Q: What does GGA-PBEsol give for tetragonal Ag4SnSb (space group P4/mmm) (+0.5% biaxial strain in the (110) plane) (remark: without LO-TO splitting)?
A: The highest-frequency Γ mode without LO–TO splitting is 145 cm^-1.

Q: What does GGA-PBEsol give for rhombohedral Ga6AlP3As4 (space group R3m) (remark: without LO-TO splitting)?
A: The highest-frequency Γ mode without LO–TO splitting is 382 cm^-1.

Task: estimate the rVV10 result for trigonal Zr3SSe5 (space group P3m1) (at 4 GPa) (remark: without LO-TO splitting).
Answer: highest-frequency Γ mode without LO–TO splitting 311 cm^-1

Q: What does MACE-MPA-0 (machine-learned potential) give for AgInSe2 (space group P3m1) (remark: without LO-TO splitting)?
A: The highest-frequency Γ mode without LO–TO splitting is 203 cm^-1.
As measured, AgInSe2 (I-42d) has a highest zone-centre phonon of 219 cm⁻¹ (single crystal, polarised far-infrared reflectivity at room temperature).

Task: estimate the BLYP result for tetragonal SrCu2Te2 (space group I4/mmm) (-1.2% uniaxial strain along [100]) (remark: without LO-TO splitting).
Answer: highest-frequency Γ mode without LO–TO splitting 124 cm^-1

Q: What does HSE06 hybrid DFT give for tetragonal ZrTiAg (space group I4mm) (remark: without LO-TO splitting)?
A: The highest-frequency Γ mode without LO–TO splitting is 259 cm^-1.

Task: estimate the GGA-PBEsol result for cubic La3YO (space group Pm-3m) (at 0.5 GPa) (remark: without LO-TO splitting).
Answer: highest-frequency Γ mode without LO–TO splitting 298 cm^-1

Task: estimate the r2SCAN meta-GGA result for orthorhombic Li2Al (space group Cmcm) (remark: without LO-TO splitting).
Answer: highest-frequency Γ mode without LO–TO splitting 403 cm^-1